{"compound": "Ba2SnTiO6", "space_group": "Pmm2, #25", "method": "DFT-PBEsol", "average volume per atom [Å³ per atom]": 13.4}
{"compound": "Bi2Te2S", "space_group": "R-3m", "method": "PBE+D3(BJ)", "average volume per atom [Å³ per atom]": 30.5, "experimental value": "volume 32.29 Å³/atom (diffraction)"}
{"compound": "CuNi", "space_group": "P-6m2", "system": "at 2.5 GPa", "method": "EAM (force field)", "average volume per atom [Å³ per atom]": 11.3}
{"compound": "CuAu-I ordered GaInAs2", "space_group": "P-4m2", "method": "PET-OMat-S (machine-learned potential)", "average volume per atom [Å³ per atom]": 26.7}
{"compound": "hcp palladium", "method": "DFT (LDA)", "average volume per atom [Å³ per atom]": 14.1, "experimental value": "Pd (Fm-3m): volume 14.71 Å³/atom (diffraction)"}
{"compound": "ordered Cd0.8Zn0.2S0.6Te0.4", "space_group": "I4mm, #107", "method": "MACE-MPA-0 (machine-learned potential)", "average volume per atom [Å³ per atom]": 24.2}
{"compound": "Mg2AsI", "space_group": "R3m, #160", "system": "ε_biax = +3% in the (0001) plane", "method": "DFT (LDA)", "average volume per atom [Å³ per atom]": 31.7}
{"compound": "B4 magnesium monosulfide", "system": "ε_biax = -0.8% in the (0001) plane", "method": "PET-OMat-S (machine-learned potential)", "average volume per atom [Å³ per atom]": 22.9, "experimental value": "unstrained MgS (Fm-3m): volume 17.61 Å³/atom (diffraction)"}
{"compound": "CoAl", "space_group": "R-3m", "system": "+2% biaxial strain in the (0001) plane", "method": "MACE-MPA-0 (machine-learned potential)", "average volume per atom [Å³ per atom]": 12.5}
{"compound": "Al6P5As", "space_group": "P3m1", "system": "at 3 GPa", "method": "GFN1-xTB (tight binding)", "average volume per atom [Å³ per atom]": 20.6}
{"compound": "AsTaF8", "space_group": "Cmmm, #65", "system": "under 0.5 GPa", "method": "PBE+D3(BJ)", "average volume per atom [Å³ per atom]": 14.8}
{"compound": "rock-salt gallium mononitride", "space_group": "Fm-3m, #225", "system": "ε_biax = -3% in the (001) plane", "method": "DFT-PBE", "average volume per atom [Å³ per atom]": 9.5, "experimental value": "unstrained GaN (P63mc): volume 11.52 Å³/atom (diffraction)"}
{"compound": "AuAsSn2O6", "space_group": "Pmm2, #25", "method": "MACE-MPA-0 (machine-learned potential)", "average volume per atom [Å³ per atom]": 13.7}
{"compound": "Fe2Pt3Co3", "space_group": "P4mm, #99", "method": "PET-OMat-S (machine-learned potential)", "average volume per atom [Å³ per atom]": 13.0}
{"compound": "GdPt4In", "space_group": "F-43m, #216", "system": "ε_biax = +0.75% in the (001) plane", "method": "DFT-PBEsol", "average volume per atom [Å³ per atom]": 18.1}
{"compound": "ordered Mg0.5Zn0.5S0.75Se0.25", "space_group": "P1, #1", "system": "P1-ordered, unlike-pair fraction 67%", "method": "DFT (r2SCAN)", "average volume per atom [Å³ per atom]": 21.8}
{"compound": "Mn4O3S3", "space_group": "R32, #155", "system": "ε_biax = +1.5% in the (0001) plane", "method": "MACE-MPA-0 (machine-learned potential)", "average volume per atom [Å³ per atom]": 15.3}
{"compound": "Na2Cl3", "space_group": "R-3c, #167", "method": "PET-OMAD-S (machine-learned potential)", "average volume per atom [Å³ per atom]": 24.0}
{"compound": "chalcopyrite lithium indium ditelluride", "space_group": "I-42d, #122", "system": "ε_biax = +1.5% in the (001) plane", "method": "DFT-PBEsol", "average volume per atom [Å³ per atom]": 33.3}
{"compound": "brunogeierite (GeFe2O4)", "system": "under 3 GPa", "method": "MACE-MPA-0 (machine-learned potential)", "average volume per atom [Å³ per atom]": 11.1, "experimental value": "GeFe2O4 (Fd-3m) at ambient pressure: volume 10.63 Å³/atom (diffraction)"}
{"compound": "ordered Ga0.5Al0.5BN2", "space_group": "Cm, #8", "system": "ε_biax = -1% in the (100) plane", "method": "r2SCAN+D3(BJ)", "average volume per atom [Å³ per atom]": 8.1}
{"compound": "antiperovskite Mn3GaC", "space_group": "Pm-3m", "method": "DFT-PBEsol", "average volume per atom [Å³ per atom]": 10.7, "experimental value": "volume 11.83 Å³/atom (diffraction)"}
{"compound": "Mo2CoS4", "space_group": "C2/m, #12", "method": "MACE-MPA-0 (machine-learned potential)", "average volume per atom [Å³ per atom]": 15.3, "experimental value": "volume 15.82 Å³/atom (diffraction)"}
{"compound": "2H-carborundum", "space_group": "P63mc, #186", "system": "ε_biax = +0.75% in the (10-10) plane", "method": "CHGNet 0.3.0 (machine-learned potential)", "average volume per atom [Å³ per atom]": 10.6, "experimental value": "unstrained SiC (P63mc): volume 10.34 Å³/atom (diffraction)"}